CsBi(SO4)2 (space group R-3) by hybrid DFT (HSE06) → computed minimum direct energy gap 6.01 eV, computed energy gap including spin-orbit interaction 4.64 eV, computed smallest direct gap including spin–orbit coupling (SOC) 4.66 eV
ZrS2 (space group R-3m) by hybrid DFT (HSE06) → computed minimum direct energy gap 2.43 eV, computed energy gap including spin-orbit interaction 1.63 eV [observed: ZrS2 (C6, P-3m1): band gap 1.68 eV (indirect)]
rhombohedral VWF6 (space group R-3) by r2SCAN+U → computed minimum direct energy gap 0.64 eV, computed energy gap including spin-orbit interaction 0.56 eV
orthorhombic KIrTeO6 (space group Imma) by hybrid DFT (HSE06) → computed minimum direct energy gap 1.51 eV
monoclinic Rb2Tl2PdO6 (space group C2/m) by hybrid DFT (HSE06) → computed minimum direct energy gap 2.93 eV, computed energy gap including spin-orbit interaction 2.88 eV, computed smallest direct gap including spin–orbit coupling (SOC) 2.93 eV
cubic LiTiIrSi (space group F-43m) by hybrid DFT (HSE06) → computed minimum direct energy gap 2.42 eV, computed energy gap including spin-orbit interaction 1.78 eV, computed smallest direct gap including spin–orbit coupling (SOC) 2.30 eV
CaCo2(PO4)2 (space group P-1) by hybrid DFT (HSE06) → computed minimum direct energy gap 5.10 eV
monoclinic MgSc2F8 (space group C2/m) by hybrid DFT (HSE06) → computed minimum direct energy gap 8.85 eV, computed energy gap including spin-orbit interaction 8.70 eV
triclinic C28H22N2Nd2O18 (space group P-1) by hybrid DFT (HSE06) (remark: 4f levels left out) → computed minimum direct energy gap 4.13 eV
spinel cobalt chromite (space group Fd-3m) by GW (G0W0@r2SCAN) → computed minimum direct energy gap 2.74 eV, computed energy gap including spin-orbit interaction 2.68 eV, separation of the spin-resolved valence band edges Ev↑ and Ev↓ 1.26 eV, separation of the spin-resolved conduction band edges Ec↑ and Ec↓ 0.33 eV, quasiparticle weight at the valence band maximum 0.66, QP renormalization factor Z_CBM 0.70 [observed: band gap 2.5 eV (single crystal, 10 K, optical conductivity onset from reflectivity)]
monoclinic Na2MgUSe4 (space group P2/m) by hybrid DFT (HSE06) → computed minimum direct energy gap 2.36 eV
tetragonal Sr3Cu2Sc2O5Se2 (space group I4/mmm) by hybrid DFT (HSE06) → computed minimum direct energy gap 2.75 eV, computed energy gap including spin-orbit interaction 2.71 eV [observed: band gap 2.9 eV]